Si₃CGe₂ (Cm), neutral interstitial germanium (Geᵢ), 36-atom supercell, elemental reference states
functional: PET-OMat-S (machine-learned potential)
formation energy E_f: 2.6 eV

GaInAs₂, thin (100)-oriented layer, ~12 Å thick ({11-20} of the parent hexagonal lattice)
functional: GGA-PBEsol
calculated minimum direct band gap: 0.895 eV

lithium aluminum disulfide (R3m), (112̄0) surface, d_slab = 7.5 Å
functional: GGA-PBEsol
E_vac − E_VBM: 6.1 eV

NbTiS₄ (P1̄)
functional: r²SCAN+rVV10
average DOS within approximately ±0.4 eV of the Fermi level: 0.393 states/eV per atom

Si5CGe4 (R3m), (11-20) surface, 3.8 Å film
functional: r2SCAN meta-GGA
remark: doubtful: it includes the strain energy of another functional's geometry
γ_surf: 0.8 J m-2

MoNb (Cmmm), (010) surface, d_slab = 18.4 Å
functional: GGA-PBE
average DOS within approximately ±0.2 eV of the Fermi level: 0.793 states/eV per atom

SiPb (P6₃mc), (101̄0) surface, d_slab = 11.5 Å
functional: GGA-PBE
mean nearest-neighbor separation: 2.695 Å
geometric slab thickness excluding atomic radii: 9.603 Å
shortest interatomic distance d_min: 2.654 Å

Mo₄S₃Se₂Te₃ (P3m1), rhenium-for-molybdenum substitution (Re_Mo) (site 2 of 4), 1 of 12 replaced
functional: MACE-MPA-0+D3(BJ) (machine-learned potential)
substitutional energy: 1.4 eV

rutile germanium(IV) oxide (P4₂/mnm), (100) surface, d_slab = 9.0 Å
functional: GGA-PBE
γ_surf: 0.8 J m-2

Hg₂SSe (P3m1)
functional: HSE03
calculated energy gap: 0.0 eV

InSc₂N₃ (P2₁/m), (100) surface, d_slab = 5.5 Å
functional: PET-MAD-S 1.6+D3(BJ) (machine-learned potential)
γ_surf: 3.0 J m-2

rutile SnO2 (P42/mnm), neutral O vacancy, 24-atom cell
functional: r2SCAN meta-GGA
calculated largest energy gap near the Fermi level: 1.520 eV
calculated HOMO-LUMO energy gap ΔE_HL: 1.520 eV
expt.: undoped SnO2 (P42/mnm): band gap 3.6 eV (300 K, optical)

MoW₂ (Fmmm), (001) surface, d_slab = 20.0 Å
functional: GGA-PBE
average DOS within approximately ±0.2 eV of the Fermi level: 0.611 states/eV per atom

CuAl (R3̄m), (112̄0) surface, d_slab = 5.5 Å
functional: GGA-PBEsol
average DOS within approximately ±0.2 eV of the Fermi level: 0.455 states/eV per atom

MgZn2O3 (P3m1), (11-20) surface, 8.1 Å film
functional: rigid-ion Morse (force field)
γ_surf: 1.3 J m-2

tetratantalum hafnium pentacarbide (Immm), neutral tantalum-site vacancy (V_Ta) (site 2 of 2), 30-atom supercell, elemental reference states
functional: PET-OMat-S (machine-learned potential)
formation energy E_f: 4.3 eV

Sc₂YN₃ (P3̄m1)
functional: PET-OMat-S (machine-learned potential)
volume: 13 Å³/atom

InAl₃La₂ (Pmm2), zinc-for-aluminum substitution (Zn_Al) (next to 2 Al and 1 In), 8.33% Zn substitution
functional: GGA-PBEsol
average DOS within approximately ±0.4 eV of the Fermi level: 0.600 states/eV per atom

potassium germanium fluoride (P3̄m1)
functional: DFT-LDA
volume: 13 Å³/atom
expt.: volume 14.13 Å³/atom (diffraction)

Bi₄Sb₂Te₉, 2D slab
functional: HSE06@PBE
calculated largest energy gap near the Fermi level: 1.212 eV
calculated HOMO-LUMO energy gap ΔE_HL: 1.212 eV

Cd (I4/mmm), (001) surface, 4.3 Å film
functional: DFT-LDA
remark: doubtful
average DOS within approximately ±0.2 eV of the Fermi level: 0.558 states/eV per atom

B2 AlSc (Pm3̄m), hafnium-for-scandium substitution (Hf_Sc), 1 of 16 replaced
functional: GGA-PBEsol
substitutional energy: 0.5 eV

ZrHf₂Se₆ (R3̄), neutral hafnium-site vacancy (V_Hf), 36-atom host supercell
functional: r²SCAN+D3(BJ)-ATM
remark: doubtful: the moment doesn't fit the electron count, so bands are partly filled on this k-mesh
calculated largest energy gap near the Fermi level: 0.566 eV
calculated HOMO-LUMO energy gap ΔE_HL: 0.000 eV

In₂SrAs₂ (P6₃/mmc), silicon-for-arsenic substitution (Si_As), 1 of 12 replaced
functional: r2SCAN meta-GGA
remark: doubtful
substitutional energy: 1.8 eV

AlGa₂P₃ (Imm2)
functional: HSE06@PBE
calculated largest energy gap near the Fermi level: 2.276 eV
calculated HOMO-LUMO energy gap ΔE_HL: 2.276 eV

beta-trigermanium tetranitride (P6₃/m), (0001) surface, d_slab = 6.2 Å
functional: GGA-PBEsol
conduction band minimum below the vacuum level: 5.1 eV

PbCdTe2 (R-3m), (10-10) surface, 7.8 Å film
functional: MACE-MPA-0 (machine-learned potential)
γ_surf: 0.2 J m-2

Al₂GeSiO₇ (Cm), fluorine-for-oxygen substitution (F_O) (site 5 of 5), 3.57% F substitution
functional: r2SCAN meta-GGA
calculated largest energy gap near the Fermi level: 2.430 eV
calculated HOMO-LUMO energy gap ΔE_HL: 0.894 eV

P2-sodium cobalt oxide, lead-for-sodium substitution (Pb_Na), 25% Pb substitution
functional: GGA-PBE
unit-cell parameter a: 2.966 Å
cell parameter along the c axis: 11.19 Å
mean distance between the dopant and its 6 nearest neighbours: 2.797 Å
volumetric strain based on volume per atom: 9.801 %

SnSi₄Ge₂C₃ (Imm2)
functional: GFN1-xTB (tight binding)
volume: 16 Å³/atom

Al₃GaSb₄ (R3m), lead-for-gallium substitution (Pb_Ga), 1 of 4 replaced
functional: GGA-PBE
unit-cell parameter a: 4.444 Å
cell parameter along the c axis: 43.45 Å
mean distance between the dopant and its 4 nearest neighbours: 2.942 Å
volumetric strain based on volume per atom: 2.549 %

monoclinic ZrO2 (P21/c), (001) surface, 5.2 Å film
functional: MACE-MPA-0 (machine-learned potential)
γ_surf: 0.9 J m-2
expt.: ZrO2 (monoclinic, P21/c): mean surface energy 1.9 J/m² (surface enthalpy, derived from calorimetric data)